Computed values

r2SCAN+rVV10 predicts that TaFe2 (Fd-3m) has a net magnetization of 1.4 Bohr magnetons per atom.
DFT (PBEsol) predicts that Pb4Zn2S3Se3 (C2/m) has a heat of formation of -0.5 eV atom⁻¹.
rVV10 predicts that InBiSe2 (R3m, no. 160) (+1.5% [1-100] uniaxial strain, lateral dimensions fixed) has an average electron effective mass of 0.15 m0.
CHGNet 0.3.0 (machine-learned potential) gives Cu2NiSn (P4/mmm, no. 123) (-1.5% strain applied along the [110] axis) a strain energy of 1.168 meV/atom and a uniaxial stress σ (positive in tension) of -1.953 GPa.
OFR2 gives Zr5Al2C2N (R-3m, no. 166) an electronic DOS in a window of about ±0.2 eV centered on the Fermi energy of 0.338 states/eV per atom.
r2SCAN meta-GGA gives Ta3NbRu4 (I4/mmm, no. 139) (+0.8% strain applied along the [110] axis) a unit-cell parameter a of 4.324 Å, a unit cell dimension c of 13.62 Å, a density ρ of 13.56 g/cm3, a mean nearest-neighbour distance of 2.715 Å, a shortest Ta–neighbor distance in the first coordination shell of 2.678 Å and a longest Ta bond length in the first coordination shell of 3.401 Å.
DFT-LDA predicts that ScSn2TaO6 (Fm-3m, no. 225) has a theoretical band gap E_g of 1.8 eV.
DFT (PBEsol) gives LaLuSi2 (Amm2, no. 38) a theoretical band gap E_g of 0.0 eV.
PET-OMat-S (machine-learned potential) predicts that PtPd2Al (P4/mmm, no. 123) has an elastic stiffness coefficient c44 of 83.91 GPa, a Poisson's ratio from the Hill-averaged bulk and shear moduli of 0.363, a polycrystalline longitudinal sound velocity of 4.596 km/s, a S-wave velocity of the polycrystalline material of 2.129 km/s and a Θ_D (elastic) of 290.2 K.
DFT-LDA predicts that Pb5Te2I6 (C2/m, no. 12) has a theoretical minimum direct band gap of 1.320 eV.
r2SCAN meta-GGA predicts that Lu3CP (Cmcm, no. 63) (in the Sc3CP lattice) has a mean nearest-neighbour distance of 2.377 Å and a mean distance between the lutetium site and the 2 closest atoms of 2.320 Å.
Measurements on C6H3I3 (P212121) at ambient pressure find a volume of 18.62 Å³/atom (161 K, diffraction). r2SCAN+D3(BJ) predicts that C6H3I3 (P2_12_12_1, no. 19) (under 4.5 GPa) has an atomic volume of 15 A^3/atom.
PET-OMat-S (machine-learned potential) predicts that PdCu3Au3In5 (P3m1) has a heat of formation of -0.1 eV atom⁻¹.
DFT (PBEsol) gives Pt4Ag3Sn (I4/mmm) (+2.4% biaxial strain in the (110) plane) an atomic volume of 16 A^3/atom.
PET-OMat-S (machine-learned potential) gives TiFe6Ge4Si2 (P6/mmm, no. 191) (-1.5% strain applied along the [1-100] axis) a strain energy of 1.565 meV/atom and a uniaxial stress σ (positive in tension) of -2.616 GPa.
HSE06 hybrid DFT predicts that Ti4CuNi (P4/mmm, no. 123) (under 8 GPa) has an electronic DOS in a window of about ±0.2 eV centered on the Fermi energy of 0.448 states/eV per atom.